Volume: theory against experiment

Cs2Hg2I4Br2·H2O (Pc): calculated: r2SCAN+rVV10 33.04 Å³/atom | measured: 34.30 Å³/atom (296 K, diffraction)
spinel Lu2MgS4: calculated: DFT-r2SCAN 23.44 Å³/atom; SevenNet-l3i5 (machine-learned potential) 23.78 Å³/atom; HSEsol 23.07 Å³/atom; PBE+D3(BJ) 23.14 Å³/atom; DFT-PBEsol 22.87 Å³/atom; DFT-PBE 23.8 Å³/atom; DFT-HSE06 23.62 Å³/atom; r2SCAN+rVV10 23.19 Å³/atom | measured: 23.44 Å³/atom (diffraction)
CN5S5O3F (P-1): calculated: r2SCAN+rVV10 14.91 Å³/atom | measured: 15.56 Å³/atom (diffraction)
C6H9O9P3 (P-1): calculated: r2SCAN+rVV10 9.95 Å³/atom | measured: 10.34 Å³/atom (120 K, diffraction)
NH4PbI3 (Pnma): calculated: r2SCAN+rVV10 23.33 Å³/atom | measured: 23.46 Å³/atom (293 K, diffraction)
guanajuatite (Bi2Se3): calculated: r2SCAN+rVV10 28.45 Å³/atom; PET-OMat-S (machine-learned potential) 30.3 Å³/atom; DFT-HSE06 29.93 Å³/atom; DFT-PBEsol 27.43 Å³/atom; optB88-vdW 29.11 Å³/atom; DFT-PBE 30.47 Å³/atom; DFT-r2SCAN 29.71 Å³/atom; PET-OMAD-S (machine-learned potential) 27.46 Å³/atom | measured: 28.11 Å³/atom (diffraction)
C8H8BrNO4S (P-1): calculated: r2SCAN+rVV10 10.41 Å³/atom | measured: 11.20 Å³/atom (296 K, diffraction)
K2Ca(CO3)2 (R-3m): calculated: vdW-DF3-opt2 13.53 Å³/atom; optB88-vdW 13.64 Å³/atom; DFT-PBEsol 13.65 Å³/atom; r2SCAN+rVV10 13.38 Å³/atom; DFT-r2SCAN 13.68 Å³/atom; PBE0 14.01 Å³/atom; DFT-PBE 14.43 Å³/atom; DFT-HSE06 14.03 Å³/atom | measured: 13.76 Å³/atom (diffraction)
C8H8N2S (P-1): calculated: r2SCAN+rVV10 9.83 Å³/atom | measured: 10.66 Å³/atom (298 K, diffraction)
ErAu3Al7 (R-3c): calculated: DFT-r2SCAN 17.71 Å³/atom | measured: 17.59 Å³/atom (diffraction)
Ba3GaAs3 (Pnma): calculated: r2SCAN+rVV10 32.41 Å³/atom; HSEsol 31.84 Å³/atom | measured: 32.41 Å³/atom (200 K, diffraction)
RbVO3 (Pbcm): calculated: DFT-r2SCAN 17.21 Å³/atom; PBE+U 18.64 Å³/atom; PET-OMAD-S (machine-learned potential) 17.08 Å³/atom; r2SCAN+rVV10 16.64 Å³/atom; DFT-PBE 18.48 Å³/atom; DFT-PBEsol 17.03 Å³/atom; r2SCAN+U 17.22 Å³/atom; DFT-HSE06 17.91 Å³/atom | measured: 17.18 Å³/atom (diffraction)
Zr(IO3)4 (P4/n): calculated: r2SCAN+rVV10 15.18 Å³/atom | measured: 15.47 Å³/atom (diffraction)
RbHSO4 (P21/c): calculated: DFT-r2SCAN 14.94 Å³/atom | measured: 15.04 Å³/atom (diffraction)
Ba2VSi2O8 (P4bm): calculated: PBE+U 15.06 Å³/atom; r2SCAN+U 14.55 Å³/atom; DFT-r2SCAN 14.54 Å³/atom | measured: 14.53 Å³/atom (diffraction)
Heusler LuCu2In (Fm-3m): calculated: PET-OMat-S (machine-learned potential) 17.45 Å³/atom; DFT-r2SCAN 17.1 Å³/atom; PET-MAD-S 1.6 (machine-learned potential) 17.09 Å³/atom; DFT-HSE06 17.66 Å³/atom; PET-OMAD-S (machine-learned potential) 16.95 Å³/atom; DFT-PBE 17.74 Å³/atom; DFT-PBEsol 16.75 Å³/atom; DFT (LDA) 16.09 Å³/atom | measured: 17.24 Å³/atom (diffraction)